r2SCAN gives Na2UO4 (Pccn) an enthalpy of formation of -2.78 eV atom⁻¹. In the lab, it shows a formation enthalpy of -1880 kJ/mol, or -2.79 eV per atom (at 298 K, by solution calorimetry). the RPA on the spins' coupling (on r2SCAN+U's orbitals) gives tetragonal Cd$_2$MnTe$_3$ (I$\bar{4}$m2, #119) a RPA energy difference ΔE = E(AFM) − E(FM) of -19 meV per magnetic atom and a RPA cation–anion–cation exchange constant of -4.9 meV. r2SCAN predicts that hexagonal CoZn$_3$ (P6$_3$/mmc, #194) has a ρ$_{calc}$ of 8.26 g cm⁻³, an energy relative to competing phases of 57 meV/atom, a cohesive energy of 2.28 eV atom⁻¹ and a total density of states (TDOS) at E$_F$ of 0.38 per eV per atom. r2SCAN gives tetragonal NiZnAl$_4$ (I4$_1$/amd, #141) a theoretical band gap E$_g$ of 0.00 eV. r2SCAN gives hexagonal GaTi$_3$N$_2$ (10$\bar{1}$0) (P6$_3$/mmc, #194) an E$_{surf}$ of 1.69 J/m^2. r2SCAN predicts that cubic HgSO$_4$ (F$\bar{4}$3m, #216) has a cell volume per atom of 25.0 Å^3/atom. Experimentally, HgSO4 (Pmn21) has a volume of 12.59 Å³/atom (diffraction). r2SCAN+U+rVV10 predicts that Sr8Y4CuW3O24 (P-1) has a ρ$_{calc}$ of 6.20 g cm⁻³ and an energy relative to competing phases of 35 meV/atom. r2SCAN predicts that orthorhombic Cs$_2$MnS$_2$ (Ibam, #72) has an enthalpy of formation of -1.34 eV atom⁻¹. r2SCAN predicts that tetragonal Ti$_2$TaSi$_2$ (P4/mbm, #127) has a modulus of rigidity (G) of 117 GPa and a Young's modulus of 287 GPa. r2SCAN predicts that cubic VW$_3$ (2 2 1) (Fm$\bar{3}$m, #225) has an E$_{surf}$ of 3.71 J/m^2. r2SCAN gives orthorhombic ZrMnSi (Pnma, #62) a cell volume per atom of 15.8 Å^3/atom. r2SCAN predicts that tetragonal AgCuZnGeTe$_4$ (I$\bar{4}$, #82) has an enthalpy of formation of -0.21 eV atom⁻¹. the RPA on a second structure type (on r2SCAN's orbitals) predicts that zinc-blende InBi has a RPA relative energy of the rock-salt structure of 37 meV/atom. r2SCAN gives the (021) surface of ErMnO3 (Pnma) an E$_{surf}$ of 1.48 J/m^2. r2SCAN predicts that the (0001) surface of BaGdPd2P2 (P63/mmc) has a vacuum work function of 1.97 eV. r2SCAN+rVV10 predicts that tetragonal ZnBeTe$_2$ (I$\bar{4}$2d, #122) has a ρ$_{calc}$ of 5.46 g cm⁻³, an energy relative to competing phases of 6 meV/atom and a cohesive energy of 3.14 eV atom⁻¹. r2SCAN gives tetragonal LaCo$_2$Ge$_2$ (0 0 1) (I4/mmm, #139) an E$_{surf}$ of 1.26 J/m^2. r2SCAN predicts that Mg2Fe2O5 (Cmcm) has a bulk elastic modulus of 180 GPa. r2SCAN predicts that tetragonal TaNiPt$_2$ (I4/mmm, #139) has a ρ$_{calc}$ of 18.06 g cm⁻³, an energy relative to competing phases of 12 meV/atom, a cohesive energy of 6.68 eV atom⁻¹ and a total density of states (TDOS) at E$_F$ of 0.39 per eV per atom. r2SCAN predicts that orthorhombic KIO$_2$F$_2$ (Pca2$_1$, #29) has a cell volume per atom of 17.5 Å^3/atom. When it is measured, the volume is 17.53 Å³/atom (diffraction). r2SCAN gives tetragonal CaHg$_8$ (3 0 1) (I4/mmm, #139) a vacuum work function of 3.84 eV. HSE06 predicts that orthorhombic SrLa$_2$Y$_2$O$_7$ (Cmcm, #63) has an enthalpy of formation of -3.41 eV atom⁻¹. a learned potential, at 300 K with vibrations, on a structure that the potential relaxed and DFT didn't predicts that orthorhombic RbCuO$_2$ (Cmcm, #63) has a MLIP atomic volume at 300 K with phonon contributions of 19.37 Å^3/atom. When it is measured, the volume is 19.50 Å³/atom (diffraction). r2SCAN+U predicts that cubic Mg$_6$MnO$_8$ (Fm$\bar{3}$m, #225) has a ρ$_{calc}$ of 3.73 g cm⁻³ and an energy relative to competing phases of -13 meV/atom.